First-principles data

HSE06 run on CaMnO₃ (Pnma, no. 62) (remark: not the ground state) finished: computed band gap = 1.72 eV [expt.: band gap 1.55 eV (onset of optical conductivity)]
vdW-DF-cx run on Rb2Ni3S4 (Fmmm) finished: computed band gap = 0.62 eV
PBEsol run on KMgScN₂ (P4̄m2, no. 115), +1.6% axial strain in the [001] direction finished: computed band gap = 1.50 eV
PBEsol run on In2O3 (C2/m), -2% biaxial strain in the (100) plane finished: computed band gap = 0.88 eV [expt.: unstrained In2O3 (Ia-3): band gap 2.8 eV (indirect)]
HSE03 run on CaMnAsBi (I4/mmm, no. 139), ε_biax = +1.5% in the (001) plane (remark: doubtful: the step to a band edge, which was taken from another method's bands, may not hold here) finished: computed band gap = 0.34 eV
BLYP run on Pb₂ScNbO₆ (Amm2, no. 38), +1.5% axial strain along [100] at fixed cross-section finished: computed band gap = 2.77 eV [expt.: unstrained Pb2ScNbO6 (alloy, Pm-3m): band gap 3.2 eV (optical absorption edge)]
GW (G0W0@PBE) run on rock-salt CsCl, ε_biax = +2% in the (001) plane finished: computed band gap = 7.49 eV [expt.: unstrained CsCl (Pm-3m): band gap 8.3 eV]
GW (G0W0@PBE) run on cubic NaTaO₃, [110], [001] shear strain component = +4.5% finished: computed band gap = 3.48 eV [expt.: NaTaO3 (perovskite): band gap 4.0 eV (undoped photocatalyst)]
SCAN run on TaNb₂CN₂ (C2, no. 5), ε_biax = +3.6% in the (100) plane finished: computed band gap = 0.00 eV
HSE06@PBE run on Y2TaNbO8 (C222), at 3 GPa finished: computed band gap = 4.06 eV
LDA run on Ge₂Sc₂Te₅ (R3m, no. 160) finished: computed band gap = 0.00 eV
PBE+D3 run on PbSiC₂ (P4̄m2, no. 115), in the SnSiC₂ lattice finished: computed band gap = 1.20 eV
HSEsol run on ordered In₀.₅Ga₀.₅N (P3m1, no. 156) finished: computed band gap = 1.24 eV [expt.: In0.5Ga0.5N (alloy, wurtzite, P63mc): band gap 1.75 eV (film, 295 K, optical absorption)]
HSE06 run on ordered Zr₀.₅Ti₀.₅O₂ (P4̄m2, no. 115), pressure: 6 GPa finished: computed band gap = 4.01 eV [expt.: Zr0.5Ti0.5O2 (alloy, Pbcn) at ambient pressure: band gap 3.65 eV (diffuse reflectance at room temperature)]
r2SCAN+SOC run on PrN₂ (Fm3̄m, no. 225), pressure: 6 GPa (remark: 4f levels left out) finished: computed band gap = 0.00 eV
HSE06 run on AlB₃N₄ (Imm2, no. 44), pressure: 8 GPa finished: computed band gap = 4.49 eV